Simulation summary

TiHf2N2O3 in Amm2, orthorhombic, neutral hafnium vacancy (site 1 of 3), 48-atom cell, from the pure elements by r²SCAN (remark: doubtful: two programs disagree under PBEsol) => formation energy E_f 13.27 eV
Zn3Ta2O8 in C2/c by r2SCAN+rVV10 => calculated maximum bandgap in the neighbourhood of the Fermi energy 4.269 eV, calculated HOMO-LUMO gap 4.269 eV; vs measured: band gap = 4.5 eV (powder, UV-Vis diffuse reflectance)
Mo4SSe2Te5 in Cm, monoclinic, nitrogen on the selenium site (site 2 of 2), 1 in 4 by rVV10 (remark: doubtful) => net spin magnetisation per cell 0.117 Bohr magnetons, highest spin magnetic moment among all atomic sites 0.020 Bohr magnetons
tetragonal InTe in I4/mcm, tetragonal, calcium on the indium site (10-fold site), 1 in 16 by SCAN+rVV10 => calculated HOMO-LUMO gap 0.000 eV
SrCa3Pt8 in Cm, Ba substituting for Ca (next to 1 Ca, 12 Pt and 3 Sr), 1 in 9 by optB88-vdW (remark: doubtful: it includes the strain energy of another functional's geometry) => substitution energy E_sub 0.67 eV
ZnPtCoMn in F-43m, cubic, gallium on the cobalt site, 1 in 8 by PBEsol+DMFT => largest persistent d-electron local moment in the paramagnet 3.690 Bohr magnetons, max. instantaneous d moment 3.821 Bohr magnetons
Co2La2Mg in P4/mbm, tetragonal by OFR2 (remark: doubtful: it includes the strain energy of another functional's geometry) => formation enthalpy -0.01 eV per atom
IrRuLaP2 in P4/nmm, tetragonal, neutral hydrogen at an interstitial site, 30-atom cell, from the pure elements by HSE06 (remark: doubtful: it includes the strain energy of another functional's geometry) => formation energy E_f 0.47 eV
InPdPtSc in F-43m, cubic by GGA-PBEsol => DOS within ~0.2 eV of EF 0.469 states/eV per atom, mean magnitude of the group velocity on the Fermi surface 6.655 10⁵ m/s, GH 37.88 GPa, E_VRH 104.8 GPa, elastic stiffness coefficient c11 167.6 GPa, elastic stiffness coefficient c12 141.1 GPa
AlCr2VB4 in Pmmm, orthorhombic, iron on the chromium site, 1 in 8 by HSE06 => DOS within ~0.4 eV of EF 0.241 states/eV per atom
AgNCO in P21/m, Br substituting for C, 1 in 8 by r2SCAN+rVV10 => net spin magnetisation per cell 1 Bohr magnetons, highest spin magnetic moment among all atomic sites 0.315 Bohr magnetons
Zr2Ti3NbN6 in Pm, neutral Ti vacancy (site 3 of 3), 24-atom cell by r²SCAN => DOS within ~0.4 eV of EF 0.340 states/eV per atom
PaCl4 in I41/amd by LDA+SOC => highest spin magnetic moment among all atomic sites 0.381 Bohr magnetons, maximum absolute local orbital moment 0.982 Bohr magnetons
BiMg2Li2As in P-4m2, tetragonal, indium on the magnesium site, 1 in 8 by WC (remark: doubtful: it includes the strain energy of another functional's geometry) => substitution energy E_sub 1.30 eV
WMoS3Te in Pm by HSE06+D3 => cell volume per atom 19.7 Å^3/atom
CsAsF4(100) slab in C2, monoclinic, 11.4 Å film by GGA-PBEsol => surface energy per unit area 0.08 J m⁻²